First-principles data

Q: What does DFT (PBE) give for W3Al (space group Immm) (uniaxial strain ε = +3.6% along [001])?
A: The unit-cell edge length a is 3.148 angstrom, the b-axis lattice constant is 4.442 angstrom, the c is 9.171 angstrom, the volumetric mass density is 14.98 g/cm3, the mean NN distance is 2.709 angstrom and the minimum first-shell distance around Al is 2.722 angstrom.

Q: What does PBE+D3(BJ) give for ZrSnS3Se (space group P3m1) (-3.6% (0001) biaxial strain)?
A: The unit-cell edge length a is 3.546 angstrom, the c is 12.00 angstrom, the volumetric mass density is 4.893 g/cm3, the mean NN distance is 2.561 angstrom, the minimum first-shell distance around Sn is 2.550 angstrom and the maximum distance from Sn to its first-shell neighbors is 2.550 angstrom.

Q: What does PBE+D3(BJ) give for anhydrous lithium hydroxide (LiOH) (space group P4/nmm) (+2% (001) biaxial strain)?
A: The unit-cell edge length a is 3.576 angstrom, the volumetric mass density is 1.569 g/cm3, the mean NN distance is 1.301 angstrom and the relative change in the (001) interplanar spacing is -2.521 %.
In the lab, unstrained LiOH (P4/nmm) shows a density of 1.4 g/cm³. In the lab, unstrained LiOH (tetragonal, P4/nmm) shows a = 3.549, c = 4.334 Å (single crystal, single-crystal neutron diffraction).

Q: What does DFT (PBEsol) give for HfTa2C3 (space group I4/mmm)?
A: The unit-cell edge length a is 3.179 angstrom, the c is 13.44 angstrom, the volumetric mass density is 14.09 g/cm3 and the mean NN distance is 2.225 angstrom.

Q: What does DFT (PBE) give for Fe2IrPd (space group P4/mmm)?
A: The unit-cell edge length a is 2.752 angstrom, the c is 7.169 angstrom, the volumetric mass density is 12.55 g/cm3, the mean NN distance is 2.624 angstrom, the minimum first-shell distance around Pd is 2.691 angstrom and the maximum distance from Pd to its first-shell neighbors is 2.752 angstrom.

Task: estimate the DFT (PBEsol) result for Ta3VO10 (space group Pm) (at 2 GPa).
Answer: unit-cell edge length a 6.105 angstrom, b-axis lattice constant 3.716 angstrom, c 7.157 angstrom, volumetric mass density 7.717 g/cm3, mean NN distance 1.898 angstrom and minimum first-shell distance around O 1.801 angstrom

Q: What does DFT (PBE) give for Si2CGe (space group R3m) (uniaxial strain ε = +3% along [0001])?
A: The unit-cell edge length a is 3.388 angstrom, the c is 18.53 angstrom, the volumetric mass density is 3.809 g/cm3, the mean NN distance is 2.054 angstrom, the minimum first-shell distance around Ge is 2.313 angstrom and the maximum distance from Ge to its first-shell neighbors is 2.449 angstrom.

Q: What does PBE+D3(BJ) give for Cd2SnZnO4 (space group Amm2) (under an applied pressure of 6 GPa) (remark: doubtful)?
A: The unit-cell edge length a is 4.337 angstrom, the b-axis lattice constant is 6.920 angstrom, the c is 6.964 angstrom, the maximum distance from O to its first-shell neighbors is 2.314 angstrom and the relative volume change is -5.815 %.

Q: What does DFT (PBEsol) give for corundum-type In2O3 (space group R-3c) (-1% biaxial strain in the (11-20) plane)?
A: The unit-cell edge length a is 5.490 angstrom, the c is 14.40 angstrom, the volumetric mass density is 7.287 g/cm3, the mean NN distance is 2.122 angstrom, the minimum first-shell distance around In is 2.122 angstrom and the maximum distance from In to its first-shell neighbors is 2.263 angstrom.
In experiments on unstrained In2O3 (R-3c), a = 5.487, c = 14.51 Å (diffraction). In experiments on unstrained In2O3 (hexagonal, R-3c), the density is 7.311 g/cm³.

Q: What does PBE+D3(BJ) give for BiSbSe3 (space group Pnma) (-3% uniaxial strain along [010])?
A: The unit-cell edge length a is 11.66 angstrom, the b-axis lattice constant is 3.931 angstrom, the c is 11.57 angstrom, the volumetric mass density is 7.104 g/cm3, the mean NN distance is 2.735 angstrom and the minimum first-shell distance around Sb is 2.650 angstrom.

Q: What does DFT (PBEsol) give for Ni3Al4 (space group R-3m)?
A: The unit-cell edge length a is 2.739 angstrom, the c is 42.02 angstrom, the volumetric mass density is 5.184 g/cm3, the mean NN distance is 2.429 angstrom, the minimum first-shell distance around Ni is 2.417 angstrom and the maximum distance from Ni to its first-shell neighbors is 2.739 angstrom.

Q: What does PBE+D3(BJ) give for WMoSe2Te2 (space group P3m1)?
A: The unit-cell edge length a is 3.387 angstrom, the c is 13.20 angstrom, the volumetric mass density is 8.773 g/cm3, the mean NN distance is 2.600 angstrom, the minimum first-shell distance around Se is 2.539 angstrom and the maximum distance from Se to its first-shell neighbors is 2.547 angstrom.

Q: What does rVV10 give for ZrSn3Se8 (space group P-3m1) (-1.5% (0001) biaxial strain)?
A: The unit-cell edge length a is 3.842 angstrom, the c is 24.78 angstrom, the volumetric mass density is 5.656 g/cm3, the mean NN distance is 2.750 angstrom, the minimum first-shell distance around Se is 2.729 angstrom and the maximum distance from Se to its first-shell neighbors is 2.758 angstrom.

Q: What does DFT (r2SCAN) give for ZrRuSi (space group P-62m) (+1% (11-20) biaxial strain)?
A: The unit-cell edge length a is 6.718 angstrom, the c is 3.734 angstrom, the volumetric mass density is 7.589 g/cm3, the mean NN distance is 2.585 angstrom, the minimum first-shell distance around Zr is 2.741 angstrom and the maximum distance from Zr to its first-shell neighbors is 3.075 angstrom.
Experimentally, unstrained ZrRuSi (Fe2P type, P-62m) has a = 6.684, c = 3.672 Å (298 K).

Q: What does DFT (PBEsol) give for TiRuIrAl (space group P4mm)?
A: The unit-cell edge length a is 3.040 angstrom, the c is 5.987 angstrom, the volumetric mass density is 11.05 g/cm3, the mean NN distance is 2.601 angstrom, the minimum first-shell distance around Ir is 2.626 angstrom and the maximum distance from Ir to its first-shell neighbors is 3.040 angstrom.

Task: estimate the DFT (PBEsol) result for YScGaN3 (space group Cm) (+3% (001) biaxial strain).
Answer: unit-cell edge length a 14.61 angstrom, b-axis lattice constant 3.322 angstrom, c 6.301 angstrom, volumetric mass density 5.534 g/cm3, mean NN distance 2.167 angstrom and minimum first-shell distance around N 1.986 angstrom

Q: What does DFT (PBE) give for ordered GaP0.75As0.25 (space group Cm) (uniaxial strain ε = -1.5% along [010])?
A: The unit-cell edge length a is 13.06 angstrom, the b-axis lattice constant is 3.877 angstrom, the c is 6.840 angstrom, the volumetric mass density is 4.345 g/cm3, the mean NN distance is 2.387 angstrom and the minimum first-shell distance around P is 2.371 angstrom.

Task: estimate the DFT (PBE) result for Er2Fe17C3 (space group R-3m).
Answer: unit-cell edge length a 8.579 angstrom and c 12.49 angstrom

Q: What does DFT (PBE) give for Y2CoP3 (space group P6/mmm)?
A: The unit-cell edge length a is 7.938 angstrom and the c is 3.892 angstrom.

Task: estimate the DFT (PBEsol) result for ordered YAlGe0.5Si0.5 (space group Amm2).
Answer: unit-cell edge length a 5.692 angstrom, b-axis lattice constant 4.008 angstrom, c 10.26 angstrom, volumetric mass density 4.719 g/cm3, mean NN distance 2.742 angstrom and minimum first-shell distance around Ge 2.697 angstrom

Q: What does DFT (PBE) give for MnFe2CoNi8 (space group C2/m) (+1% uniaxial strain along [100])?
A: The unit-cell edge length a is 8.808 angstrom, the b-axis lattice constant is 4.986 angstrom, the c is 6.139 angstrom, the volumetric mass density is 8.564 g/cm3, the mean NN distance is 2.486 angstrom and the minimum first-shell distance around Mn is 2.493 angstrom.

Task: estimate the DFT (r2SCAN) result for CaZn2Cu3 (space group Cmmm) (uniaxial strain ε = +1.5% along [100]).
Answer: unit-cell edge length a 5.302 angstrom, b-axis lattice constant 8.799 angstrom, c 4.061 angstrom, volumetric mass density 6.336 g/cm3, mean NN distance 2.585 angstrom and minimum first-shell distance around Ca 2.976 angstrom

Task: estimate the PBE+U result for Li2ZnVF7 (space group Imma).
Answer: unit-cell edge length a 7.441 angstrom, b-axis lattice constant 10.50 angstrom and c 7.022 angstrom

Task: estimate the DFT (PBEsol) result for Ba2BiTaO6 (space group R-3) (-1.6% biaxial strain in the (0001) plane).
Answer: unit-cell edge length a 5.975 angstrom, c 14.86 angstrom, volumetric mass density 8.248 g/cm3, mean NN distance 2.150 angstrom, minimum first-shell distance around Bi 2.318 angstrom and maximum distance from Bi to its first-shell neighbors 2.318 angstrom